CoTiRhSe4 in Cm / HSE06 hybrid DFT / maximum site-projected spin moment: 1.861 μB
VPbO2 in R-3m / GGA-PBEsol (remark: doubtful: two programs disagree under PBEsol) / maximum site-projected spin moment: 1.667 μB
ZnNiO2 in Pmmm / r2SCAN meta-GGA / maximum site-projected spin moment: 1.602 μB
Cr3FeS4 in I-42m, using the Cu3FeS4 cell parameters / HISS / maximum site-projected spin moment: 3.430 μB
Ba3FeTa2O9 in P-3m1, +1.5% isotropic strain within the (0001) plane / r2SCAN+rVV10 (remark: doubtful: the cells may be in different spin or electronic states, so their differences needn't come from the stated change) / maximum site-projected spin moment: 3.631 μB / E(ε) − E(0): -1.231 meV per atom / average in-plane stress (tensile positive): 3.126 GPa
HfTiBr6 in P-31m, +4.5% isotropic strain within the (11-20) plane / GGA-PBEsol (remark: doubtful: the k-mesh, or the interpolation on it, may be too coarse) / maximum site-projected spin moment: 0.721 μB
CsVAs2O7 in C2, +3% isotropic strain within the (010) plane / HSE06 hybrid DFT / maximum site-projected spin moment: 1.877 μB
Ba2CoHgO4 in P2/m / HSE06 hybrid DFT / maximum site-projected spin moment: 2.281 μB
LaNiO6I in P312 / PBEsol+SOC / maximum site-projected spin moment: 1.533 μB / largest absolute orbital contribution to an atom's magnetic moment: 0.138 μB
Cr3Zn3O8 in R-3m, spins up-up-down / DFT-LDA / maximum site-projected spin moment: 2.079 μB
SrVF6 in R-3m, alternating spin-up and spin-down (10-11) planes / GGA-PBEsol / maximum site-projected spin moment: 0.934 μB / ΔE with respect to the FM-initialized state: -1.09 meV per V atom
Cd2NiO3 in P-3m1, collinear uudd ordering / HSE06 hybrid DFT / maximum site-projected spin moment: 1.711 μB
CrZn3Se4 in P-43m, FM spin arrangement / HSE06 hybrid DFT / maximum site-projected spin moment: 3.703 μB
RuIr3Co4 in C2/m, parallel spin alignment / GGA-PBEsol / maximum site-projected spin moment: 1.220 μB / density of electronic states g(E) within roughly 0.4 eV on either side of the Fermi level: 1.385 states/eV per atom / DOS spin polarization near E_F: -8.09 %
Mg6FeS6O2 in I4/mmm / GGA-PBEsol / maximum site-projected spin moment: 1.708 μB
Ba2CaRuSe6 in I4/m / HSE06 hybrid DFT / maximum site-projected spin moment: 0.000 μB
H4CrNBr3 in P6_3 / HSE06 hybrid DFT / maximum site-projected spin moment: 3.775 μB
LiEuBi in P6_3/mmc, using the LiBaBi cell parameters / MGGAC / maximum site-projected spin moment: 6.656 μB
Ca2MnS3 in P-3m1 / r2SCAN+SOC (remark: not the ground state) / maximum site-projected spin moment: 4.445 μB / largest absolute orbital contribution to an atom's magnetic moment: 0.001 μB
MoPt2Te6 in C2/m / HSE06 hybrid DFT / maximum site-projected spin moment: 2.411 μB
EuZnSbF in P4/nmm, +2.25% shear strain between [001] and [100] / HSE06 hybrid DFT / maximum site-projected spin moment: 6.719 μB
Ba6Ni5O15 in R32, -1% isotropic strain within the (10-10) plane / HSE06 hybrid DFT / maximum site-projected spin moment: 1.697 μB
AgCr4MnSe8 in F-43m / sX-LDA / maximum site-projected spin moment: 4.634 μB
iron(III) fluoride in Pm-3m, ↑↓↑↓ spin order / r2SCAN meta-GGA / maximum site-projected spin moment: 4.051 μB / ΔE vs. the FM-start solution: -81.25 meV per Fe atom [lab value: FeF3 (Fd-3m): ordered moment 3.32 μB (for Fe, by neutron scattering)]
H2Mn2O3 in P-3m1 / rev-vdW-DF2+SOC (remark: not the ground state) / maximum site-projected spin moment: 4.472 μB / largest absolute orbital contribution to an atom's magnetic moment: 0.001 μB
RbKMoCl4Br2 in C2, +1.2% uniaxial strain along [001] / HSE06 hybrid DFT / maximum site-projected spin moment: 1.528 μB
rock-salt CoO in Fm-3m, +1.6% biaxial strain in the (110) plane / HSE06 hybrid DFT (remark: not the ground state) / maximum site-projected spin moment: 2.706 μB [lab value: unstrained CoO (rock salt, Fm-3m): ordered moment 3.8 μB (for Co)]
Cr2OSBr2 in Pmmn, at 0.5 GPa / TM / maximum site-projected spin moment: 2.979 μB
AgTlMnTe2 in F222 / GAM / maximum site-projected spin moment: 4.165 μB
H4MnAs3NS6 in R3, +2.25% isotropic strain within the (0001) plane / TASK / maximum site-projected spin moment: 4.563 μB
CuAs2O6 in P-1 / LMBJ / maximum site-projected spin moment: 0.811 μB
Nb7Ni in Im-3m, using the V7Ni cell parameters / r2SCAN meta-GGA / maximum site-projected spin moment: 0.000 μB / ν_H: 0.364 / polycrystalline P-wave velocity: 7.526 km/s / polycrystalline shear wave velocity: 3.475 km/s / θ_D from elastic constants: 498.7 K